Simulation summary

crystal & symmetry & system & theory & remark & result & observed \\
\hline
tetragonal TiMo$_{2}$Ru & #139 & - & r2SCAN+SOC & - & N(E) within ~0.2 eV of E$_{F}$ 0.438 states/eV per atom & - \\
In3NP2 & Imm2 & - & HSEsol & - & calculated min. direct gap 0.170 eV & - \\
In4Al2NSb3As2 & Pm & - & r2SCAN & - & ΔH$_{f}$ -0.18 eV per atom & - \\
cubic TaRhRuCu & #216 & - & PET-OMat-S (machine-learned potential) & - & modulus of rigidity (Hill average) 47.92 GPa; modulus of elasticity (Hill average) 133.8 GPa; c$_{11}$ 226.2 GPa; c$_{12}$ 207.4 GPa; c$_{44}$ 118.5 GPa; Poisson's ratio (Voigt–Reuss–Hill average) 0.396 & - \\
tetragonal NiPt$_{5}$Fe$_{2}$ & #139 & -1.2% (001) biaxial strain & r2SCAN & - & min. optical phonon freq. at Γ (imag. as negative) 62.08 cm^-1 & - \\
monoclinic tungsten dioxide (WO$_{2}$) & #15 & - & rVV10 & - & N(E) within ~0.2 eV of E$_{F}$ 0.368 states/eV per atom & - \\
SbRuF6 & R-3 & - & PBEsol & without LO-TO splitting & highest-frequency Γ mode without LO–TO splitting 527 cm^-1 & - \\
WFeIrRh & I-4m2 & - & PBEsol & - & volume 13.6 A^3/atom & - \\
orthorhombic MoWN & #59 & - & HSE06 & - & ΔH$_{f}$ -0.20 eV per atom & - \\
monoclinic KCu$_{3}$O$_{2}$ & #3 & - & PBEsol & - & bulk elastic modulus 50 GPa & - \\
La3FeO & Pm-3m & - & PBEsol & - & cell length a 4.917 Å; density ρ 6.823 g/cm³; average nearest-neighbor distance ⟨d$_{NN}$⟩ 2.662 Å; average nearest-neighbor distance around Fe (CN = 12) 3.477 Å & - \\
rhombohedral Ca$_{2}$Pd$_{3}$Si & #166 & +1% (11-20) biaxial strain & PBEsol & - & min. optical phonon freq. at Γ (imag. as negative) 84.53 cm^-1 & - \\
naquite (iron monosilicide) & - & +2% (001) biaxial strain & PBEsol & doubtful: the gap is so narrow that the bands may be crossed or inverted & calculated band-gap energy 0.08 eV & unstrained FeSi (P213): band gap = 0.06 eV (electrical transport) \\
orthorhombic LaGdLu$_{2}$Co$_{4}$Si$_{4}$ & #44 & - & MACE-MPA-0 (machine-learned potential) & - & volume 17.8 A^3/atom & - \\
monoclinic Ag$_{2}$HgSiTe$_{2}$Se$_{2}$ & #7 & - & r2SCAN & - & m$_{e}$* 0.12 mₑ & - \\
GaAlP2 & P-4m2 & +0.5% biaxial strain in the (001) plane & r2SCAN & - & min. optical phonon freq. at Γ (imag. as negative) 137.3 cm^-1; average κ$_{L}$ at 300 K 51.87 W/(m·K); basal-plane (⊥ c) lattice thermal conductivity at T = 300 K 56.05 W/(m·K); c-axis κ$_{lat}$ at 300 K 43.51 W/(m·K); orientation-averaged phonon thermal conductivity at 300 K for isotopically pure material 53.45 W/(m·K) & - \\